Simulation summary

## LaPaN2Se (space group Cm)
r2SCAN+rVV10 results
formation energy: -2.08 eV/atom

## MgGeO₃ (space group R3c, no. 161)
r2SCAN+rVV10 results
volume per atom: 9.4 Å³ per atom
lab value: MgGeO3 (C2/c): volume 10.88 Å³/atom (293 K, diffraction)

## LaOBr (space group P4/nmm)
GGA-PBEsol results
remark: without LO-TO splitting
highest optical phonon frequency at Γ: 444 cm^-1

## Pt₃Bi₂Te₂ (space group R-3m, no. 166)
r2SCAN+rVV10 results
volume per atom: 24.4 Å³ per atom

## Ru₂ZnTe (space group Fm-3m, no. 225)
HSE06 hybrid DFT results
theoretical electronic band gap: 0.00 eV

## Pb₂InSnTe₄ (space group R-3m, no. 166)
anisotropic Eliashberg theory in PBEsol results
anisotropic Eliashberg Tc: 3.0 K

## YRh₃B₂ (space group P6/mmm, no. 191)
r2SCAN+rVV10 results
max. plasma freq.: 7.54 eV
ratio of the largest to the intermediate principal plasma frequency: 2.6

## HfGeTe₄ (space group Cmc2₁, no. 36)
the Wannier-Mott model (on r2SCAN's masses and permittivity) results
Wannier exciton Bohr radius aX: 42.5 Å
Wannier-Mott exciton binding energy: 0.012 eV

## MgHfOs₂ (space group Fm-3m, no. 225)
GGA-PBEsol results
crystal density: 15.33 g/cm3
total DOS at the Fermi energy: 1.02 per eV per atom

## KIrCdH₆ (space group F-43m, no. 216)
r2SCAN meta-GGA results
formation energy: -0.08 eV/atom

## Zn3SbBr3 (space group R3m)
r2SCAN+rVV10 results
crystal density: 4.71 g/cm3
signed distance to the hull of all other phases (positive above): 124 meV atom⁻¹
cohesion energy: 2.30 eV/atom

## ThGeS (space group P4/nmm, no. 129)
r2SCAN meta-GGA results
volume per atom: 22.6 Å³ per atom
lab value: ThGeS (I4/mmm): volume 22.18 Å³/atom (diffraction)

## Tl₃InCl₄ (space group P4mm, no. 99)
r2SCAN+rVV10 results
volume per atom: 27.6 Å³ per atom

## TlYTe₂ (space group R-3m, no. 166), temperature: 600, bands: hse06, doping: 20
Boltzmann transport at a constant relaxation time (r2SCAN's bands fitted to HSE06's, with spin-orbit coupling) results
Seebeck coefficient at 600 K and an electron concentration of 10²⁰ cm⁻³ in the constant relaxation time approximation: -288 uV/K
n-type conductivity mass at 600 K and a doping level of 10²⁰ cm⁻³: 0.62 mₑ
Fermi surface complexity factor at 600 K for an electron concentration of 10²⁰ cm⁻³: 6.5
maximum n-type power factor at 600 K (τ = 10 fs): 52.9 μW/(cm K²)
maximum n-type power factor along the best axis at 600 K (τ = 10 fs): 78.1 μW/(cm K²)
n-type PF_best/PF_worst at 600 K and the optimal doping for the best axis: 26.8

## Ca(SCN)₂ (space group C2/m, no. 12)
r2SCAN meta-GGA results
formation energy: -0.47 eV/atom

## La₂SiO₄Te (space group Pbcm, no. 57)
r2SCAN meta-GGA results
net magnetic moment μ: 0.00 μ_B/atom

## ordered K₀.₅NaLi₀.₅SO₄ (space group P3, no. 143)
r2SCAN meta-GGA results
net magnetic moment μ: 0.00 μ_B/atom

## Cu₃TaPdTe₄ (space group P-43m, no. 215)
r2SCAN meta-GGA results
net magnetic moment μ: 0.00 μ_B/atom

## I-Cu₂WS₄
HSE06+D3 results
volume per atom: 20.1 Å³ per atom

## K₂AgBi (space group Cmcm, no. 63)
r2SCAN meta-GGA results
ion-clamped dielectric constant: 7.53

## BaMgIn3 (space group I-4m2)
r2SCAN+rVV10 results
net magnetic moment μ: 0.00 μ_B/atom

## Li₃IBr₂ (space group P-3m1, no. 164)
r2SCAN meta-GGA results
net magnetic moment μ: 0.00 μ_B/atom

## SrIn (space group Pm-3m, no. 221)
r2SCAN meta-GGA results
volume per atom: 33.4 Å³ per atom

## ZnSc2S4 (space group Fd-3m)
HSE06 hybrid DFT results
theoretical minimum vertical gap between the valence and conduction bands: 1.54 eV
lab value: band gap 2.1 eV (spinel)